In<sub>2</sub>Pd [No. 225] | HSE06 hybrid DFT | elastic constant C44 27.55 GPa | Poisson's ratio (Hill average) 0.359 | longitudinal speed of sound in a polycrystal 3.777 km/s | transverse speed of sound in a polycrystal 1.773 km/s | elastic Debye temperature 212.5 K
GeSi<sub>3</sub>C<sub>3</sub>Sn [No. 8] | PBEsol on HSE06 bands + spin-orbit coupling | electron mobility at 300 K (mean over directions) 1995 cm²/(V s) | electron mobility at 300 K (in the strained plane, on average) 2127 cm²/(V s) | electron mobility at 300 K (normal to the strained plane) 1732 cm²/(V s) | hole mobility at 300 K (mean over directions) 555.2 cm²/(V s) | hole mobility at 300 K (in the strained plane, on average) 806.9 cm²/(V s)
ordered InP<sub>0.6</sub>As<sub>0.4</sub> [No. 8], 2 GPa | B3LYP | calculated band gap 1.3 eV; vs lab value: InP0.6As0.4 (alloy, F-43m): band gap = 0.93 eV (film, 4 K, photoluminescence)
Hf<sub>6</sub>N<sub>2</sub>O [No. 162], 7.5 GPa | r2SCAN meta-GGA | density of states within about 0.2 eV of the Fermi level 0.622 states/eV per atom
Sn<sub>2</sub>Ni<sub>3</sub>Au<sub>2</sub> [No. 166] | r2SCAN meta-GGA | density of states within about 0.2 eV of the Fermi level 0.444 states/eV per atom
fcc Al, +1.12% [001]/[110] shear strain | r2SCAN meta-GGA | phonon-limited resistivity at 300 K 2 μΩ cm; vs lab value: unstrained Al (Fm-3m): resistivity = 2.82 μΩ cm (300 K)
Sr2BaAl [P4mm] | vdW-DF (remark: without LO-TO splitting) | highest zone-center phonon frequency 165 cm-1
bismuthinite (Bi2S3) [Pnma], -2.4% uniaxial strain along [001] | DFT-LDA | volume 24 Å³/atom; vs lab value: unstrained Bi2S3 (Pnma): volume = 24.91 Å³/atom (diffraction)